formula; symmetry; method; volume [Å³ per atom]; observed
FeB-type TiSi; Pnma; GGA-PBEsol; 14; -
CuAu-ordered GaAlN2; P-4m2; PET-OMat-S (machine-learned potential); 11; -
AlBSbP; I2₁2₁2₁; MACE-MPA-0 (machine-learned potential); 19; -
rock-salt BaS; Fm-3m; MACE-MPA-0 (machine-learned potential); 34; volume = 32.58 Å³/atom (diffraction)
body-centered cubic Mo; -; GGA-PBE; 16; volume = 15.59 Å³/atom (diffraction)
GeSi₂N₄; R3m; PET-OMat-S (machine-learned potential); 9; -
ScGaO3; R32; TPSS; 11; -
θ-TaN; P-6m2; PET-MAD-S 1.6 (machine-learned potential); 11; volume = 10.78 Å³/atom (diffraction)